DFT results

According to PBE, InGaAlP3 (P3m1) (remark: without LO-TO splitting) has a top optical phonon of 421 cm⁻¹.
At the PBEsol level, a nanosheet of BiSbSe3 (in-plane ε_xx = ε_yy = +1%) (remark: without LO-TO splitting) shows a top optical phonon of 195 cm⁻¹.
At the MACE-MPA-0 (machine-learned potential) level, CdTiO2Te (P4/mmm) (remark: without LO-TO splitting) shows a top optical phonon of 354 cm⁻¹.
According to PBEsol, TiCrC2 (R-3m) (under uniaxial strain of -1.2% in the [0001] direction) (remark: without LO-TO splitting) has a top optical phonon of 737 cm⁻¹.
According to WC, Na2PO8I (P3) (remark: without LO-TO splitting) has a top optical phonon of 1000 cm⁻¹.
According to SevenNet-l3i5 (machine-learned potential), ordered Si0.5Ge0.5 (R-3m) (+2% (0001) biaxial strain) (remark: without LO-TO splitting) has a top optical phonon of 440 cm⁻¹. Measurements on Si0.5Ge0.5 (diamond-type random alloy, Fd-3m) find a highest zone-centre phonon of 490 cm⁻¹ (film, 300 K, Raman scattering).
At the PBE level, ordered In0.5Al0.5Sb (P-4m2) (+4.5% [001]/[110] shear strain) (remark: without LO-TO splitting) shows a top optical phonon of 303 cm⁻¹.
At the PET-MAD-S 1.6 (machine-learned potential) level, a nanosheet of ordered InSe0.5S0.5 (remark: without LO-TO splitting) shows a top optical phonon of 281 cm⁻¹.
At the PET-MAD-S 1.6 (machine-learned potential) level, Zr4Al2CN (P-3m1) (remark: without LO-TO splitting) shows a top optical phonon of 586 cm⁻¹.
At the PBEsol level, LiCl (P63mc) (-2.4% biaxial strain in the (0001) plane, other dimensions held) (remark: without LO-TO splitting) shows a top optical phonon of 409 cm⁻¹. In experiments on LiCl (Fm-3m), the highest zone-centre phonon is 201 cm⁻¹ (film, far-infrared transmission).
At the PET-OMat-S (machine-learned potential) level, wurtzite SiC (remark: without LO-TO splitting) shows a top optical phonon of 810 cm⁻¹. As measured, SiC (3C (zinc blende), F-43m) has a highest zone-centre phonon of 797.5 cm⁻¹ (292 K, FTIR reflectance).
At the PET-OMat-S (machine-learned potential) level, ZrNb4TaN6 (P3m1) (remark: without LO-TO splitting) shows a top optical phonon of 535 cm⁻¹.
At the PBE level, a sheet of NbWS4 (remark: without LO-TO splitting) shows a top optical phonon of 390 cm⁻¹.
According to PBE+D3(BJ), SnWS4 (P-6m2) (remark: without LO-TO splitting) has a top optical phonon of 402 cm⁻¹.
According to PBEsol, HgZn2SeTe2 (P3m1) ((10-10) biaxial strain, ε_∥ = +4.5%, ε_⊥ = 0) (remark: without LO-TO splitting) has a top optical phonon of 183 cm⁻¹.
At the SevenNet-0 (machine-learned potential) level, Fe3Co4PtNi4 (Pmm2) (remark: without LO-TO splitting) shows a top optical phonon of 249 cm⁻¹.
According to PBE, Zr2N2O (P2_1/m) ((001) biaxial strain, ε_∥ = +3%, ε_⊥ = 0) (remark: without LO-TO splitting) has a top optical phonon of 642 cm⁻¹.
At the PET-OMat-S (machine-learned potential) level, ordered Si0.5Sn0.5 (Fmmm) (-1.2% (010) biaxial strain) (remark: without LO-TO splitting) shows a top optical phonon of 418 cm⁻¹.
At the PBEsol level, HfZrGeSnO8 (I-4) (remark: without LO-TO splitting) shows a top optical phonon of 738 cm⁻¹.
At the PBE level, MgLi2 (Fd-3m) (+2% (001) biaxial strain) (remark: without LO-TO splitting) shows a top optical phonon of 477 cm⁻¹.
According to SevenNet-0+D3(BJ) (machine-learned potential), GaS (R-3m) (-2.4% (0001) biaxial strain) (remark: without LO-TO splitting) has a top optical phonon of 355 cm⁻¹. Measurements on GaS (3R rhombohedral R-3m) find a highest zone-centre phonon of 362 cm⁻¹ (film, Raman).
According to PBEsol, NaAuTe (P6_3/mmc) (remark: without LO-TO splitting) has a top optical phonon of 152 cm⁻¹.
According to PBEsol, wurtzite AlP (P6_3mc) (+1.12% [11-20]/[0001] shear strain) (remark: without LO-TO splitting) has a top optical phonon of 433 cm⁻¹.
According to PBE, wurtzite CdO (+3% (11-20) biaxial strain) (remark: without LO-TO splitting) has a top optical phonon of 427 cm⁻¹. As measured, unstrained CdO (rocksalt, Fm-3m) has a highest zone-centre phonon of 262 cm⁻¹ (infrared measurements).
According to PBE+D3(BJ), 1T-NbS2 (remark: without LO-TO splitting) has a top optical phonon of 406 cm⁻¹. In experiments on NbS2 (3-layer polytype, R3m), the highest zone-centre phonon is 450 cm⁻¹ (Raman spectroscopy).
At the MACE-MPA-0 (machine-learned potential) level, Pb2HfSnO6 (Pmm2) (remark: without LO-TO splitting) shows a top optical phonon of 678 cm⁻¹.
According to MACE-MPA-0 (machine-learned potential), CsCl-type RbI (Pm-3m) (in the KI lattice) (remark: without LO-TO splitting) has a top optical phonon of 70 cm⁻¹. Experiment gives RbI (Fm-3m) a highest zone-centre phonon of 76 cm⁻¹ (film, far-infrared transmission).
According to MACE-MPA-0 (machine-learned potential), LiInHf2O6 (Pmm2) (remark: without LO-TO splitting) has a top optical phonon of 740 cm⁻¹.
At the SevenNet-l3i5 (machine-learned potential) level, ScCuOTe (Pmm2) (+3% (001) biaxial strain) (remark: without LO-TO splitting) shows a top optical phonon of 250 cm⁻¹.
At the MACE-MPA-0+D3(BJ) (machine-learned potential) level, KSbS2 (R-3m) (remark: without LO-TO splitting) shows a top optical phonon of 234 cm⁻¹.
At the PET-OMat-S (machine-learned potential) level, HfWC (P3m1) (remark: without LO-TO splitting) shows a top optical phonon of 634 cm⁻¹.
According to PBEsol, ThCu2Ge2 (P4/nmm) (remark: without LO-TO splitting) has a top optical phonon of 252 cm⁻¹.